r2SCANh predicts that Lu2Hf6O15 (P1, triclinic) has a theoretical least direct gap of 5.98 eV, a theoretical band gap with spin-orbit coupling of 5.91 eV, a density of 10.33 g/cm³ and an energy above competing phases of 16 meV/atom.
r2SCAN+rVV10 gives Ni2GeF8 (C2/m, monoclinic) a theoretical least direct gap of 2.45 eV.
DFT-HSE06 gives cubic hafnium oxide a theoretical least direct gap of 5.43 eV. As measured, HfO2 (monoclinic, P21/c) has a smallest direct gap of 5.61 eV (powder, 300 K, diffuse reflectance).
DFT-HSE06 gives CsTaS3 (Cmc21, orthorhombic) a theoretical least direct gap of 1.28 eV.
DFT-HSE06 predicts that Nd2AlO3N (I4mm, tetragonal) (remark: 4f levels left out) has a theoretical least direct gap of 2.09 eV.
DFT-HSE06 gives NaVN2 (R-3m, rhombohedral) a theoretical least direct gap of 0.27 eV.
r2SCAN+rVV10 predicts that monoclinic lithium carbonate has a theoretical least direct gap of 6.15 eV. In the lab, it shows an optical gap of 7.5 eV (roughly, between 7.1 and 7.6 eV by the onset's assumed shape, at 295 K, by reflection electron energy loss spectroscopy).
r2SCAN+U+rVV10 predicts that Mn2Si2O7 (C2/m) has a theoretical least direct gap of 1.97 eV.
DFT-HSE06 gives AgVCl6 (P42/m) a theoretical least direct gap of 1.23 eV.
DFT-PBE gives LiNdOS (P4/nmm, tetragonal) (remark: 4f levels left out) a theoretical least direct gap of 3.02 eV.
DFT-HSE06 predicts that HgAsP (R3, rhombohedral) has a theoretical least direct gap of 1.52 eV and a theoretical band gap with spin-orbit coupling of 1.09 eV.
DFT-HSE06 gives thallium lead iodide (R-3, rhombohedral) a theoretical least direct gap of 3.07 eV. Experimentally, TlPbI3 (Cmcm) has an optical gap of 2.17 eV (at an unstated temperature, by optical absorption, on a single crystal).
r2SCANh predicts that Mg2SnSiP4 (I-42m, tetragonal) has a theoretical least direct gap of 1.46 eV, a density of 2.93 g/cm³ and an energy above competing phases of 43 meV/atom.
r2SCAN+U gives MnZrCl6 (R3, rhombohedral) a theoretical least direct gap of 3.11 eV.
r2SCANh gives KNaLaTaO5 (P4/nmm) a theoretical least direct gap of 5.00 eV, a theoretical band gap with spin-orbit coupling of 4.93 eV, a density of 5.53 g/cm³ and an energy above competing phases of -22 meV/atom.
DFT-HSE06 gives PbFCl-type barium fluorobromide a theoretical least direct gap of 6.10 eV. Experimentally, it has a band gap of 8.3 eV (excitation spectrum threshold).
DFT-HSE06 predicts that HgPdF4 (P4/mbm, tetragonal) has a theoretical least direct gap of 2.05 eV.
DFT-HSE06 gives Rb2Ba3Cu2Sb2S10 (C2/m, monoclinic) a theoretical least direct gap of 2.37 eV.
HSEsol predicts that CdZnPN3 (P21, monoclinic) has a theoretical least direct gap of 3.95 eV, a density of 6.18 g/cm³ and an energy above competing phases of 42 meV/atom.
DFT-HSE06 predicts that Rb2TaAgPo4 (C2, monoclinic) has a theoretical least direct gap of 1.68 eV.
DFT-HSE06 gives TaI2Br3 (C2/m, monoclinic) a theoretical least direct gap of 2.35 eV.
DFT-HSE06 predicts that Na4Ba2O(PO4)2 (I4/mmm, tetragonal) has a theoretical least direct gap of 4.84 eV.
r2SCAN+U+rVV10 predicts that NaCaMnF6 (P21, monoclinic) has a theoretical least direct gap of 2.55 eV.
DFT-r2SCAN gives SrZn2N2 (P-3m1, trigonal) a theoretical least direct gap of 0.94 eV. Experimentally, it has a band gap of 1.6 eV (powder).